{"formula": "Ba₂BiNbO₆", "sg": "No. 87", "xc": "DFT-HSE06", "theoretical smallest direct gap [eV]": 3.319, "measured": "Ba2BiNbO6 (double perovskite, R-3): smallest direct gap 3.24 eV (film, UV-vis transmission and reflection)"}
{"formula": "TlAsP2O6", "sg": "P21", "xc": "MN15", "theoretical smallest direct gap [eV]": 6.454}
{"formula": "Cs₃H₂F", "sg": "No. 164", "xc": "DFT-r2SCAN", "theoretical smallest direct gap [eV]": 3.306}
{"formula": "Ag₄Co₃IrTe₈", "sg": "No. 166", "xc": "DFT-HSE06", "remark": "doubtful", "theoretical smallest direct gap [eV]": 0.834}
{"formula": "In₇P₆Sb", "sg": "No. 8", "xc": "evGW0@r²SCAN", "theoretical smallest direct gap [eV]": 0.826}
{"formula": "Ba₂ZrTiO₆", "sg": "No. 123", "xc": "DFT-HSE06", "theoretical smallest direct gap [eV]": 3.441, "median energy of the optical transitions [eV]": 9.209}
{"formula": "MgHgCd₂Te₄", "sg": "No. 160", "xc": "DFT-PBEsol", "theoretical smallest direct gap [eV]": 0.352}
{"formula": "Y₃GaO₆", "sg": "No. 36", "case": "uniaxial strain ∥ [100]: +2.4%", "xc": "HLE17", "theoretical smallest direct gap [eV]": 4.896, "measured": "unstrained Y3GaO6 (Cmc21): band gap 5.49 eV (powder, UV-visible absorption)"}
{"formula": "CsAu₂Br₃", "sg": "No. 63", "xc": "HSE03", "theoretical smallest direct gap [eV]": 2.420}
{"formula": "CsKAs3", "sg": "Fmmm", "case": "on the lattice of CsKSb3", "xc": "DFT-HSE06", "theoretical smallest direct gap [eV]": 1.083}
{"formula": "InTlF₆", "sg": "No. 148", "case": "constrained to the InRhF₆ lattice", "xc": "DFT-r2SCAN", "theoretical smallest direct gap [eV]": 3.581}
{"formula": "Ba₂ZnSeO₆", "sg": "No. 225", "xc": "r²SCAN+D3(BJ)", "remark": "doubtful: the gap is so narrow that the bands may be crossed or inverted", "theoretical smallest direct gap [eV]": 0.088}
{"formula": "NaAu₃ZrTe₄", "sg": "No. 111", "case": "-3.6% isotropic strain within the (100) plane", "xc": "DFT-HSE06", "theoretical smallest direct gap [eV]": 1.527, "hole mass (harmonic mean over directions) [m_e]": 0.548, "energy relative to the unstrained cell [meV/atom]": 16.39, "mean in-plane stress, positive in tension [GPa]": -2.429}
{"formula": "KNa₂VSe₄", "sg": "No. 121", "xc": "N12-SX", "theoretical smallest direct gap [eV]": 1.953}
{"formula": "CsBrF₂", "sg": "No. 166", "xc": "DFT-PBEsol", "theoretical smallest direct gap [eV]": 3.194}
{"formula": "urea (CH4N2O)", "sg": "P-421m", "xc": "HSE06+D3", "theoretical smallest direct gap [eV]": 6.692, "hole mass (harmonic mean over directions) [m_e]": 4.712, "measured": "optical gap 6.18 eV (optical data)"}